First-principles data

DFT-LDA predicts that trigonal SeTaTe3Ti [P3m1] (fixed WTaSeTe3 cell) has a density of states N(E) averaged over approximately E_F ± 0.2 eV of 0.930 states/eV per atom.
DFT-LDA gives zinc-blende AsGa [F-43m] (remark: doubtful: the gap is so narrow that the bands may be crossed or inverted) a calculated band gap of 0.1 eV. In the lab, it shows a band gap of 1.42 eV (300 K, bulk).
DFT (PBEsol) gives W2CrO9 [P4/mmm] (on the lattice of W2MoO9) an average nearest-neighbor distance of 1.887 Å and a mean bond length between the Cr site and its 6 nearest neighbours of 1.877 Å.
GFN1-xTB (tight binding) gives trigonal Ge2SiSn [P3m1] a V/N of 25 Å³ per atom.
PBE+D3(BJ) predicts that hexagonal MgTe [P63mc] (pressure: 4.5 GPa) has an electron effective mass of 0.18 m_e.
DFT (PBEsol) predicts that rhombohedral Hg4S5Zn [R3m] has a ρ of 7.053 g/cc, an average nearest-neighbor distance of 2.473 Å, a lattice constant a of 4.079 Å, a c of 50.40 Å and a mean bond length between the S site and its 4 nearest neighbours of 2.508 Å.
DFT-LDA predicts that a sheet of GaIn3SSe3 (in-plane strain: +2.4%, biaxial) (remark: doubtful) has a hole conductivity effective mass (directional harmonic mean) of 2.596 m_e.
PET-OMAD-S (machine-learned potential) predicts that Ti [P6/mmm] (+1% biaxial strain in the (10-10) plane) has a V/N of 17 Å³ per atom. Experimentally, unstrained Ti (P63/mmc) has a volume of 17.66 Å³/atom (diffraction).
DFT (PBEsol) gives orthorhombic O4TaV [Pmmm] a density of states N(E) averaged over approximately E_F ± 0.4 eV of 0.487 states/eV per atom, a spin polarization around the Fermi energy of 70.53 % and a highest spin magnetic moment among all atomic sites of 1.598 μ_B.
rigid-ion Morse (force field) predicts that moganite (SiO2) [C2/c] (remark: doubtful) has a V/N of 12 Å³ per atom. When SiO2 (C2/c) is measured, the volume is 12.67 Å³/atom (298 K, diffraction).
SevenNet-l3i5 (machine-learned potential) gives orthorhombic Pb8S2Se3Te3 [Pmm2] (remark: without LO-TO splitting) a maximum zone-center phonon frequency (no LO-TO splitting) of 201 cm-1.
r²SCAN+D3(BJ) predicts that cubic Bi2Na [Fd-3m] has a V/N of 34 Å³ per atom.
DFT (PBE) predicts that Fe2CoNi [Fm-3m] (at 6 GPa) has a density of states N(E) averaged over approximately E_F ± 0.2 eV of 1.420 states/eV per atom, a spin polarization around the Fermi energy of -79.86 % and a highest spin magnetic moment among all atomic sites of 2.754 μ_B.
SevenNet-0 (machine-learned potential) predicts that monoclinic Cd7HgTe8 [Cm] has a V/N of 37 Å³ per atom.
optB88-vdW gives trigonal Ge7SiSn4 [P3m1] (biaxially strained by +0.8% in the (0001) plane) a calculated band gap of 0.0 eV.
DFT (PBEsol) gives MgZn3O4 [P3m1] a V/N of 12 Å³ per atom.
PET-OMat-S (machine-learned potential) gives monoclinic AlN8ScY6 [C2/m] (remark: without LO-TO splitting) a maximum zone-center phonon frequency (no LO-TO splitting) of 589 cm-1.
PBE+D3(BJ) gives trigonal GaInSSe [P3m1] ((0001) plane strained biaxially by +4.5%, remaining dimensions unchanged) an average nearest-neighbor distance of 2.549 Å, a minimum distance from Se to its nearest neighbors of 2.542 Å and a d_max from Se to its first coordination shell of 2.651 Å.
PET-MAD-S 1.6 (machine-learned potential) predicts that orthorhombic C3GeSi3Sn [Pmm2] has a bulk modulus of 151 GPa.
HSE06 hybrid DFT gives galena (PbS) [Fm-3m] a calculated minimum direct band gap of 0.754 eV. When it is measured, the smallest direct gap is 0.41 eV (rocksalt, 300 K).
CHGNet 0.3.0 (machine-learned potential) gives RhCo [R-3m] (+3% biaxial strain in the (0001) plane) an E(ε) − E(0) of 22.41 meV/atom and an avg. in-plane stress (+ = tension) of 9.218 GPa.
revTPSS gives orthorhombic Co3Pd2PtSi3 [Amm2] a calculated band gap of 0.0 eV.
Tersoff (force field) gives GeSi3 [P-6m2] (+1.5% biaxial strain in the (11-20) plane) (remark: without LO-TO splitting) a maximum zone-center phonon frequency (no LO-TO splitting) of 512 cm-1. Experiment gives Si0.75Ge0.25 (diamond-type random alloy, Fd-3m) a highest zone-centre phonon of 502 cm⁻¹ (film, 300 K, Raman scattering).
r²SCAN+rVV10+SOC predicts that InS [P63/mmc] (on the lattice of InSe) has a calculated minimum direct band gap of 0.892 eV. In the lab, unstrained InS (β, orthorhombic) shows a smallest direct gap of 2.58 eV.